Computed values

Experiment gives undoped Ag3PS4 (Pmn21) a band gap of 2.43 eV (powder, diffuse reflectance). HSE06 predicts that a Bi-on-P substitution in silver thiophosphate in Pmn2₁, #31 (on 1 of 4 sublattice sites) has a calculated largest spacing between adjacent energy levels near the Fermi level of 1.368 eV and a calculated occupied-unoccupied gap of 1.030 eV.
DD-r²SCANH gives Ga₃NP₂ in Imm2, #44 a calculated largest spacing between adjacent energy levels near the Fermi level of 1.286 eV and a calculated occupied-unoccupied gap of 1.286 eV.
r²SCAN+D4 predicts that the neutral Na vacancy in CsNa₂Bi in R3̄m, #166 (32-atom host supercell) (remark: doubtful: the moment doesn't fit the electron count, so bands are partly filled on this k-mesh) has a calculated largest spacing between adjacent energy levels near the Fermi level of 0.290 eV and a calculated occupied-unoccupied gap of 0.000 eV.
HSE06 gives KZnB3O6 in P-1 a calculated largest spacing between adjacent energy levels near the Fermi level of 6.282 eV and a calculated occupied-unoccupied gap of 6.282 eV.
SOGGA predicts that a neutral Zn vacancy (site 1 of 3) in MgCdZn6S8 in P-42m (32-atom cell) (remark: doubtful: the moment doesn't fit the electron count, so bands are partly filled on this k-mesh) has a calculated largest spacing between adjacent energy levels near the Fermi level of 1.833 eV and a calculated occupied-unoccupied gap of 0.000 eV.
HSE06 gives a neutral K vacancy in KCaAs in P4/nmm (24-atom cell) a calculated largest spacing between adjacent energy levels near the Fermi level of 1.486 eV, a calculated occupied-unoccupied gap of 0.376 eV, a net spin magnetic moment per cell of 1 μ_B and a highest spin magnetic moment among all atomic sites of 0.290 μ_B.
HISS predicts that LaTiNO2 in P1 has a calculated largest spacing between adjacent energy levels near the Fermi level of 3.019 eV and a calculated occupied-unoccupied gap of 3.019 eV.
When undoped YCuO2 (phase not stated) is measured, the optical gap is 3.5 eV. DD-RSH-CAM gives a S-on-O substitution in 3R delafossite YCuO₂ (on 1 of 26 sublattice sites) a calculated largest spacing between adjacent energy levels near the Fermi level of 5.065 eV and a calculated occupied-unoccupied gap of 5.065 eV.
B3LYP+SOC gives ordered Hg₀.₄Zn₀.₆Se in Cm, #8 a calculated largest spacing between adjacent energy levels near the Fermi level of 1.246 eV and a calculated occupied-unoccupied gap of 1.246 eV.
r2SCAN gives MoSeTe in P3̄m1, #164 a calculated largest spacing between adjacent energy levels near the Fermi level of 0.506 eV and a calculated occupied-unoccupied gap of 0.506 eV.
In experiments on undoped SnS1.2Se0.8 (alloy, P-3m1), the band gap is 1.71 eV (300 K, piezoreflectance). r²SCAN+D3(BJ) gives an In-on-Sn substitution (next to 6 S) in ordered SnS₁.₂Se₀.₈ in Cm, #8 (on 1 of 10 sublattice sites) a calculated largest spacing between adjacent energy levels near the Fermi level of 1.155 eV and a calculated occupied-unoccupied gap of 0.000 eV.
r2SCAN predicts that a Mn-on-vanadium substitution in V₂AlF₉ in P3̄m1, #164 (on 1 of 6 sublattice sites) has a calculated largest spacing between adjacent energy levels near the Fermi level of 0.910 eV and a calculated occupied-unoccupied gap of 0.000 eV.
In the lab, CdSiP2 (I-42d) shows a band gap of 2.2 eV. HISS predicts that cadmium silicon phosphide chalcopyrite has a calculated largest spacing between adjacent energy levels near the Fermi level of 2.284 eV and a calculated occupied-unoccupied gap of 2.284 eV.
revPBE0 predicts that K₂H₂MnOF₅ in P2₁/m, #11 (remark: not the ground state; doubtful) has a calculated largest spacing between adjacent energy levels near the Fermi level of 4.066 eV.
DD-r²SCANH gives a Ba-on-Rb substitution in Rb₂Ag₂ZrSe₂Te₂ in C2, #5 (on 1 of 8 sublattice sites) a calculated largest spacing between adjacent energy levels near the Fermi level of 1.948 eV and a highest spin magnetic moment among all atomic sites of 0.334 μ_B.
GW (G0W0 from r²SCAN) predicts that the neutral Ta vacancy (site 1 of 2) in LaAlTa₂O₈ in Cm, #8 (24-atom host supercell) has a calculated largest spacing between adjacent energy levels near the Fermi level of 2.906 eV and a calculated occupied-unoccupied gap of 2.041 eV.
HSE06+D3(BJ) gives a neutral Te vacancy in WMoS3Te in R3m (54-atom cell) a calculated largest spacing between adjacent energy levels near the Fermi level of 0.900 eV and a calculated occupied-unoccupied gap of 0.900 eV.
HSE06 gives a Ta-on-Hf substitution in YAgHfS₄ in Imma, #74 (doped with 12.5% tantalum) (remark: doubtful) a calculated largest spacing between adjacent energy levels near the Fermi level of 0.778 eV.
HSE06 gives a neutral Br-on-Cl antisite defect in Sr₃AsClBr₂ in P4/mmm, #123 (28-atom host supercell) a calculated largest spacing between adjacent energy levels near the Fermi level of 2.290 eV and a calculated occupied-unoccupied gap of 2.290 eV.
DD-RSH-CAM gives a Se-on-I substitution (site 1 of 2) in NaTl₂BiI₆ in R3, #146 (on 1 of 18 sublattice sites) a calculated largest spacing between adjacent energy levels near the Fermi level of 1.927 eV, a calculated occupied-unoccupied gap of 1.515 eV, a net spin magnetic moment per cell of 1 μ_B and a highest spin magnetic moment among all atomic sites of 0.386 μ_B.
HSE06 gives a neutral interstitial H atom in Ba₂Mg₂Sb₃ in P1̄, #2 (28-atom host supercell) a calculated largest spacing between adjacent energy levels near the Fermi level of 0.356 eV, a calculated occupied-unoccupied gap of 0.356 eV, a net spin magnetic moment per cell of 1 μ_B and a highest spin magnetic moment among all atomic sites of 0.170 μ_B.
DD-RSH-CAM gives a neutral H vacancy (site 4 of 4) in AgCN4H4 in P-1 (40-atom cell) a calculated largest spacing between adjacent energy levels near the Fermi level of 4.475 eV, a calculated occupied-unoccupied gap of 4.475 eV and a net spin magnetic moment per cell of 1 μ_B.
HSE06 predicts that a Pb-on-Sn substitution in MgCu₂SnTe₄ in I4̄2m, #121 (on 1 of 4 sublattice sites) has a calculated largest spacing between adjacent energy levels near the Fermi level of 0.388 eV and a calculated occupied-unoccupied gap of 0.359 eV.
WC predicts that YGa₆AlN₈ in P4̄2m, #111 has a calculated largest spacing between adjacent energy levels near the Fermi level of 1.773 eV and a calculated occupied-unoccupied gap of 1.773 eV.
HSE06 predicts that a Bi-on-Te substitution in CuAlSTe in Cc, #9 (on 1 of 8 sublattice sites) has a calculated largest spacing between adjacent energy levels near the Fermi level of 1.199 eV, a calculated occupied-unoccupied gap of 0.838 eV, a net spin magnetic moment per cell of 1 μ_B and a highest spin magnetic moment among all atomic sites of 0.241 μ_B.
HLE16 predicts that an I-on-Te substitution (next to 1 Cd, 1 Hg and 2 Mg) in ordered Mg₀.₅Cd₀.₂₅Hg₀.₂₅Te in Amm2, #38 (on 1 of 16 sublattice sites) has a calculated largest spacing between adjacent energy levels near the Fermi level of 1.456 eV and a calculated occupied-unoccupied gap of 0.000 eV.
Measurements on undoped Zn2SiO4 (willemite, R-3) find a band gap of 5.4 eV. PBEsol predicts that a Fe-on-Zn substitution in zinc silicate phase II (on 1 of 12 sublattice sites) (remark: doubtful) has a calculated largest spacing between adjacent energy levels near the Fermi level of 1.770 eV.
PBEsol predicts that a neutral Li interstitial in Pb3Zr2TiO9 in P3m1 (30-atom cell) has a calculated largest spacing between adjacent energy levels near the Fermi level of 2.775 eV and a calculated occupied-unoccupied gap of 0.000 eV.
LC-ωPBE predicts that the neutral Mg vacancy in ordered Rb₀.₅K₀.₅MgBi in P4mm, #99 (24-atom host supercell) (remark: doubtful: the moment doesn't fit the electron count, so bands are partly filled on this k-mesh) has a calculated largest spacing between adjacent energy levels near the Fermi level of 0.490 eV, a calculated occupied-unoccupied gap of 0.000 eV, a net spin magnetic moment per cell of 1 μ_B and a highest spin magnetic moment among all atomic sites of 0.262 μ_B.
r²SCAN+D3(BJ) gives the neutral P vacancy (next to 3 Al and 1 Ga) in GaAl₂P₃ in P3m1, #156 (24-atom host supercell) (remark: doubtful: the moment doesn't fit the electron count, so bands are partly filled on this k-mesh) a calculated largest spacing between adjacent energy levels near the Fermi level of 0.742 eV and a calculated occupied-unoccupied gap of 0.000 eV.
M05 predicts that ordered Ge₁.₅Si₁.₅N₄ in P6̄, #174 has a calculated largest spacing between adjacent energy levels near the Fermi level of 6.026 eV and a calculated occupied-unoccupied gap of 6.026 eV.
PBEsol gives Sn substituting for B in KBO2 in R-3c (1 in 12) a calculated largest spacing between adjacent energy levels near the Fermi level of 3.152 eV and a calculated occupied-unoccupied gap of 0.593 eV.